crystal & space group & case & theory & average volume per atom [A^3/atom] & measured \\
\hline
rhombohedral Al$_{3}$Fe$_{5}$Nb$_{4}$ & R$\bar{3}$m & - & r²SCAN & 14.3 & - \\
tetragonal Sn$_{2}$HfO$_{6}$ & P4$_{2}$/mnm & - & r²SCAN & 12.3 & - \\
cubic CuSe$_{2}$ & Pa$\bar{3}$ & - & r²SCAN & 19.2 & CuSe2 (Pnnm): volume 20.40 Å³/atom (diffraction) \\
WC-type TaC & - & - & r²SCAN & 11.6 & TaC (Fm-3m): volume 11.04 Å³/atom (diffraction) \\
NaTh2S3 & P-3m1 & - & r²SCAN & 23.8 & - \\
tetragonal In$_{2}$Mg & I4$_{1}$/amd & no spin & r2SCAN+rVV10 & 23.4 & - \\
HgBeTe₂ & P4̄m2, tetragonal & - & r2SCAN+rVV10 & 28.1 & - \\
clathrate-I Ge$_{15}$P$_{8}$Te$_{4}$ & - & - & GGA-PBEsol & 20.4 & - \\